Computed values

With GFN1-xTB (tight binding), we obtain for In3PAs2 (P3m1, No. 156) a polycrystalline shear modulus in the Voigt-Reuss-Hill approximation of 15.94 GPa, an E_VRH of 43.78 GPa, an elastic constant C11 of 81.60 GPa, an elastic constant C12 of 48.19 GPa, an elastic constant C13 of 41.67 GPa and an elastic constant C33 of 91.22 GPa.
Calculations on CdMg4S3Se2 (R3m) with DFT (PBEsol) yield a total (electronic + ionic) dielectric constant of 8.
Calculations on a sheet of In2GaAlSe6 (+1.5% biaxial strain in its plane) with HSE06 hybrid DFT yield a theoretical VBM–CBM gap of 2.0 eV.
Calculations on B1 silver chloride (biaxially strained by +1.6% in the (111) plane) with GFN1-xTB (tight binding) yield a me* of 0.74 m_0. Experiment gives unstrained AgCl (Fm-3m) an electron mass of 0.431 m_e (polaron mass, low temperature, cyclotron resonance).
With DFT (PBEsol), we obtain for NiRu (P4/mmm) an a-axis lattice constant of 2.559 angstrom, a cell length c of 3.640 angstrom, a calculated density of 11.13 g cm⁻³ and an average nearest-neighbor distance of 2.559 angstrom.
Calculations on WHf2SiO8 (Pm, No. 6) (at 3 GPa) with vdW-DF-C09 yield a density of states N(E) averaged over approximately EF ± 0.4 eV of 0.232 states/eV per atom.
With DFT-LDA, we obtain for As2FeAlSe6 (R3m, No. 160) a density of states N(E) averaged over approximately EF ± 0.2 eV of 0.589 states/eV per atom, a DOS spin polarization near EF of -39.11 % and a maximum site-projected spin moment of 2.150 μ_B.
Calculations on FeGa (Pm-3m, No. 221) with DFT (PBEsol) yield an incompressibility of 200 GPa.
Calculations on MoSn3S8 (R-3m, No. 166) (biaxially strained by -3.6% in the (11-20) plane) with DFT (PBE) yield a density of states N(E) averaged over approximately EF ± 0.4 eV of 0.366 states/eV per atom, a DOS spin polarization near EF of 40.98 %, a maximum site-projected spin moment of 1.230 μ_B, an energy relative to the unstrained structure of 16.85 meV per atom and an average in-plane stress (σxx + σyy)/2 (tensile > 0) of -2.995 GPa.
With DFT-LDA, we obtain for silicon carbide (P-6m2, No. 187) (remark: doubtful: it includes the strain energy of another functional's geometry) a ΔE (vs. P63mc phase) of 1284 meV per atom.
With GW (G0W0 from PBE), we obtain for SrAl2HfO6 (P4/mmm, No. 123) a theoretical smallest valence-to-conduction band gap at the same k-point of 4.391 eV.
Calculations on a sheet of SnPbTe2 with DFT (PBEsol) (remark: doubtful) yield an E_vac − E_VBM of 4.3 eV.
Calculations on MgPbS2 (P-4m2, No. 115) with WC (remark: doubtful: the cell is unstable against strain in DFT) yield an elastic constant C11 of 58.21 GPa, an elastic constant C12 of 33.85 GPa, an elastic constant C13 of 43.83 GPa, an elastic constant C33 of 55.97 GPa and an elastic constant C44 of -17.37 GPa.
Calculations on Nb6PtPd (P4/mmm, No. 123) with PET-OMat-S (machine-learned potential) yield an E_f of -0.2 eV/atom.
With DFT (PBE), we obtain for C1b MnPtSb an elastic constant C12 of 97.04 GPa, an elastic constant C44 of 37.41 GPa, a maximum site-projected spin moment of 3.873 μ_B, a ν_VRH of 0.379, a speed of sound (longitudinal, polycrystalline) of 3.821 km s⁻¹ and a shear sound speed (polycrystalline) of 1.688 km s⁻¹. As measured, it has an ordered moment of 4.02 μB (half-Heusler, for Mn, spin moment only, XMCD sum rules).
Calculations on 1T-palladium ditelluride (uniaxial [1-100] strain of +2%, laterally clamped) with DFT (PBEsol) (remark: without LO-TO splitting) yield a highest phonon wavenumber at q = 0 (without LO–TO splitting) of 180 cm-1.
Calculations on Ta3NbS8 (Pmm2, No. 25) (biaxially strained by -0.5% in the (010) plane) with optB88-vdW (remark: doubtful) yield a density of states N(E) averaged over approximately EF ± 0.4 eV of 0.626 states/eV per atom.
Calculations on CuIn2O4 (Fd-3m, No. 227) with DFT (PBEsol) yield an elastic constant C44 of 52.80 GPa, a maximum site-projected spin moment of 0.594 μ_B, a ν_VRH of 0.377, a speed of sound (longitudinal, polycrystalline) of 5.429 km s⁻¹, a shear sound speed (polycrystalline) of 2.410 km s⁻¹ and a ΘD (elastic) of 347.6 K.
With MACE-MPA-0 (machine-learned potential), we obtain for YLuTa2O8 (C2, No. 5) a polycrystalline shear modulus in the Voigt-Reuss-Hill approximation of 71.07 GPa, an E_VRH of 185.3 GPa, a ν_VRH of 0.304, a speed of sound (longitudinal, polycrystalline) of 5.460 km s⁻¹, a shear sound speed (polycrystalline) of 2.898 km s⁻¹ and a ΘD (elastic) of 417.4 K.
Calculations on AuP2SbSe6 (C2, No. 5) with MACE-MPA-0+D3(BJ) (machine-learned potential) yield a volume per atom of 26 Å3/atom.
With DFT (PBE), we obtain for AuTe2I (Pmma, No. 51) (biaxially strained by -1% in the (001) plane) a volume per atom of 32 Å3/atom. Experimentally, unstrained AuTe2I (Pmma) has a volume of 30.24 Å³/atom (diffraction).
With PBEsol+SOC, we obtain for W6PtAl (Pm-3) a theoretical VBM–CBM gap of 0.0 eV.
Calculations on PtCu3Sn4 (P2/m, No. 10) with vdW-DF-cx yield a theoretical VBM–CBM gap of 0.0 eV.
With MACE-MPA-0 (machine-learned potential), we obtain for WNbSi4 (P4/mmm, No. 123) an E_f of -0.4 eV/atom.
Calculations on zinc-blende ZnS (F-43m, No. 216) (uniaxial [111] strain of +2%, laterally clamped) with DFT (PBEsol) (remark: without LO-TO splitting) yield a highest phonon wavenumber at q = 0 (without LO–TO splitting) of 272 cm-1. As measured, unstrained ZnS (F-43m) has a highest zone-centre phonon of 277 cm⁻¹ (Raman scattering at room temperature).
Calculations on GaAl2BAs4 (Cm) (at 3 GPa) with DFT (PBE) yield a lattice parameter b of 3.750 angstrom, a cell length c of 6.425 angstrom, a calculated density of 4.435 g cm⁻³, an average nearest-neighbor distance of 2.297 angstrom, a shortest Ga nearest-neighbour distance of 2.383 angstrom and a d_max from Ga to its first coordination shell of 2.469 angstrom.
With rSCAN, we obtain for Nb3Mo3Al2 (R32) a theoretical VBM–CBM gap of 0.0 eV.
Calculations on NaAsF6 (Fm-3m) with GW (G0W0 from PBE) yield a theoretical smallest valence-to-conduction band gap at the same k-point of 10.80 eV.
Calculations on LiAuS2 (Pnnm, No. 58) with WC yield a me* of 0.80 m_0.
Calculations on ZrSi5C6 (P31m, No. 157) with DFT (PBE) yield a total (electronic + ionic) dielectric constant of 16.
With DFT (PBE), we obtain for Cs2AuInBr6 (I4/mmm, No. 139) a harmonic mean of the directional hole effective masses of 0.686 m_0.
With DFT (PBEsol), we obtain for a nanosheet of MgCdCl4 (uniaxial strain εyy = +1%, y in-plane and ⊥ shortest lattice vector) an energy relative to the unstrained structure of 0.180 meV per atom and a uniaxial membrane stress (negative in compression) of 0.316 N/m.